Computed values

H2CdO2, sheet, -2% biaxial strain in its plane; HSE06@PBE; electron affinity 1.8 eV
hexagonal Au$_{4}$MgGe [P-6m2]; PW91; near-Fermi-level density of states (DOS, window half-width ≈ 0.2 eV) 0.354 states/eV per atom
orthorhombic TeMoO$_{6}$ [Pmm2]; LDA; calculated bandgap 0.0 eV
tetragonal MgV$_{2}$O$_{4}$ [I4$_{1}$/amd], (001) plane strained biaxially by +1%; PBEsol; near-Fermi-level density of states (DOS, window half-width ≈ 0.4 eV) 0.652 states/eV per atom; strain energy per atom 1.415 meV per atom; avg. in-plane stress (+ = tension) 2.046 GPa
monoclinic ZrCS [C2/m], (001) plane strained biaxially by -2%; PET-OMat-S (machine-learned potential); strain energy per atom 8.680 meV per atom; avg. in-plane stress (+ = tension) -4.754 GPa
tetragonal Pb$_{2}$HfTiO$_{6}$ [P4mm], -0.5% axial strain in the [001] direction; PBEsol; ⟨ε$_{⊥}$⟩ 0.126 %
Fe$_{2}$AlB$_{2}$ MAB phase, (100) plane strained biaxially by +1%; PBE; lattice parameter a 2.897 Å; lattice parameter b 11.13 Å; lattice parameter c 2.881 Å; crystal density 5.729 g/cm^3; average nearest-neighbor distance 2.016 Å; shortest Al–neighbor distance in the first coordination shell 2.297 Å; vs expt.: Fe2AlB2 (Cmmm): a = 2.917, b = 11.033, c = 2.866 Å (single crystal, 293 K, single-crystal X-ray diffraction, on the paper's own axes)
Pb2CGe [P3m1]; LDA (remark: doubtful: it includes the strain energy of another functional's geometry); E$_{form}$ 1.1 eV atom⁻¹
CdFe2B2O7 [R-3c]; r2SCAN; total magnetic moment per atom 0.0 μB/atom
orthorhombic LiLuCr$_{2}$O$_{6}$ [Pmn2$_{1}$]; PBE+U; mean atomic volume 10 Å^3/atom
Li2CuAs [Fm-3m]; r²SCAN+D3(BJ); near-Fermi-level density of states (DOS, window half-width ≈ 0.2 eV) 0.271 states/eV per atom; mean Fermi speed 5.575 10⁵ m/s
cubic TiGe [F-43m]; PBE (remark: without LO-TO splitting); ω$_{max}$(Γ) 243 cm-1
tetragonal Sc$_{3}$InAl$_{2}$N$_{6}$ [P4mm], (001) plane strained biaxially by +1.6%; PBE0; calculated smallest direct gap 2.252 eV
AgCuAu2Sn2 [Immm]; PBE+D3(BJ); mean atomic volume 19 Å^3/atom
monoclinic Sb$_{4}$N$_{3}$F$_{3}$ [C2/m], external pressure of 12 GPa; PBEsol; lattice parameter a 11.35 Å; lattice parameter b 3.583 Å; lattice parameter c 9.026 Å; crystal density 7.450 g/cm^3; average nearest-neighbor distance 2.157 Å; shortest N–neighbor distance in the first coordination shell 2.071 Å
β-H$_{2}$CoO$_{2}$, (0001) plane strained biaxially by +0.8%; optB88-vdW; total magnetic moment per atom 0.6 μB/atom
Na2O [Pn-3m], at 2 GPa; LDA (remark: without LO-TO splitting); ω$_{max}$(Γ) 509 cm-1
Cu3AgCl4 [P-43m]; PET-OMAD-S+D3(BJ) (machine-learned potential); mean atomic volume 19 Å^3/atom
tetragonal HfSiO$_{4}$ [P-42$_{1}$m]; PBE; calculated smallest direct gap 3.151 eV
tetragonal ZrTiSe$_{4}$ [P-4m2]; PBEsol; mean atomic volume 22 Å^3/atom; vs expt.: ZrTiSe4 (P2/m): volume = 23.13 Å³/atom (diffraction)
orthorhombic YScAlN$_{3}$ [Imm2]; GW (G0W0 from PBE); calculated smallest direct gap 2.008 eV
cubic SrTiO$_{3}$ [Pm-3m]; PBE; mean atomic volume 12 Å^3/atom; vs expt.: volume = 11.91 Å³/atom (diffraction)
rhombohedral CuAlAsCl [R3m]; LDA; mean atomic volume 17 Å^3/atom
tetragonal CdTeMoO$_{6}$ [P-42$_{1}$m], (001) plane strained biaxially by +1.2%; PBE+D3(BJ); ε$_{s}$ 30